Calculations on AuSbTe4 [P-3m1] (wavelength: 633, thickness: 10) with r²SCAN+D4 yield a lowest plasma energy ħω_p over all polarisations of 4.27 eV, an ωp,mid/ωp,max (principal values) of 0.98, a reflectance at 633 nm of 76 %, a −ε1/ε2 at 633 nm of 1.28, a CIE 1976 lightness (L*) of 87 and a CIELAB a* of 3.
Calculations on MoZn3O6 [R3] with r2SCAN meta-GGA yield a net magnetization of 0.00 μB per atom.
Calculations on W6MoTe14 [P63/m] with HSE06 hybrid DFT yield an enthalpy of formation of -0.16 eV/atom.
Calculations on AgCu8Be4AuSi4B2S20 [I-4] (temperature: 300) with r2SCAN meta-GGA yield a Γ_4ph/Γ_total of heat-carrying phonons at 300 K (r2SCAN, BTE) of 14.6 % and a phonon mean free path at 50% cumulative lattice thermal conductivity at 300 K (BTE, r2SCAN) of 19.2 nm.
With r2SCAN meta-GGA, we obtain for Ca3N [R-3c] an enthalpy of formation of -0.53 eV/atom.
Calculations on Zn3HgSe4 [I-42m] (bands: hse06, direction: fastest, kelvin: 300, field: 100, length: 50) with ensemble Monte Carlo (on r²SCAN's valleys corrected by HSE06) yield an electron v_avg from x = 0 to 50 nm under an applied field of 100 kV/cm of 3.92 10⁷ cm/s and a MC-simulated electron mobility μn along the applied field of 1000 cm²/(V s).
Calculations on the (0001) facet of SnHg3O2F6 [R-3m] with r2SCAN meta-GGA yield an E_vac − E_VBM of 7.26 eV.
With HSE06 hybrid DFT, we obtain for NbTeOF7 [Cm] a computed minimum direct energy gap of 5.92 eV and a computed E_gap with SO coupling of 5.73 eV.
With r²SCAN+rVV10, we obtain for Sn2In6Cd2AsP9 [P2] a volume per atom of 25.6 A^3/atom.
Calculations on AlZnGeN3 [C2221] with r2SCAN meta-GGA yield a volume per atom of 11.0 A^3/atom.
Calculations on NO2B2F7 [C2/c] with HSE06 hybrid DFT yield a computed VBM–CBM gap of 6.25 eV.
Calculations on OsAsS [P21] with HSE06 hybrid DFT yield a computed VBM–CBM gap of 2.08 eV. When OsAsS (P21/c) is measured, the band gap is 1.3 eV (powder, 300 K, optical).
With HSE06 hybrid DFT, we obtain for cobaltous sulfide [F-43m] a computed VBM–CBM gap of 2.43 eV.
With r2SCAN meta-GGA, we obtain for Cs4ZnSnBi2Te2 [Pccm] (temperature: 300) a lattice thermal conductivity κL in the c direction at 300 K from the phonon BTE with the r2SCAN functional of 0.67 W m⁻¹ K⁻¹.
Calculations on the (210) facet of RuReP [Pnma] with r2SCAN meta-GGA yield a surface energy σ of 2.29 J m-2.
With r²SCAN+rVV10, we obtain for NaK2Sb [F-43m] a net magnetization of 0.00 μB per atom.
Calculations on PtMnO4 [P21/c] with r²SCAN+U yield a computed minimum direct energy gap of 1.15 eV.
Calculations on beryllium telluride [P63mc] with r2SCAN meta-GGA yield a shear modulus of 43 GPa and a modulus of elasticity of 103 GPa.
With HSE06 hybrid DFT, we obtain for CuNi4Ti4ScGe5 [I-4] a computed VBM–CBM gap of 0.67 eV.
Calculations on YInSiO4 [Pnma] with r²SCAN with independent particles and HSE06's gap yield a polarization anisotropy of the absorption onset of 1.16 eV, an electronic contribution to the relative permittivity at the independent-particle level of 4.68, a theoretical maximum solar cell efficiency for a film 500 nm thick of 18.3 % and an α at λ = 589 nm of 0.00 per μm.
Calculations on double perovskite strontium aluminum tantalate [Fm-3m] with r2SCAN meta-GGA yield a ρ of 6.74 g cm⁻³, a signed distance to the hull of all other phases (positive above) of -55 meV per atom and an E_coh of 6.59 eV/atom.
With Boltzmann equation in r²SCAN, we obtain for Tl2CuCdScTe4 [Cm] a BTE-calculated mean phonon thermal conductivity κph at 300 K using the r²SCAN functional of 0.33 W m⁻¹ K⁻¹, a smallest principal value of the lattice thermal conductivity tensor at 300 K from the Boltzmann transport equation with r²SCAN of 0.22 W m⁻¹ K⁻¹, a lattice thermal conductivity anisotropy ratio κ_max/κ_min at 300 K (BTE, r2SCAN) of 2.40, an average frequency-normalised phonon linewidth at 300 K (Boltzmann transport, r2SCAN) of 6.39 % and a relative coherence contribution to the lattice thermal conductivity at 300 K (BTE, r2SCAN) of 29.63 %.
With HSE06 hybrid DFT, we obtain for GeSi2N2 [Cmc21] a computed VBM–CBM gap of 1.82 eV.
With r²SCAN+rVV10, we obtain for CsGaSb4 [Pnma] (temperature: 300) a largest eigenvalue of κ_lat (r2SCAN, phonon BTE, T = 300 K) of 3.48 W m⁻¹ K⁻¹, a direction-averaged phonon thermal conductivity of the isotopically pure crystal at 300 K from the Boltzmann transport equation with r2SCAN of 1.71 W m⁻¹ K⁻¹, a Γ_4ph/Γ_total of heat-carrying phonons at 300 K (r2SCAN, BTE) of 13.3 %, a phonon mean free path at 50% cumulative lattice thermal conductivity at 300 K (BTE, r2SCAN) of 19.5 nm, a lattice thermal conductivity κa at 300 K from r2SCAN BTE calculations of 0.83 W m⁻¹ K⁻¹ and a lattice contribution to the thermal conductivity along b at 300 K (Boltzmann transport, r2SCAN meta-GGA) of 3.48 W m⁻¹ K⁻¹.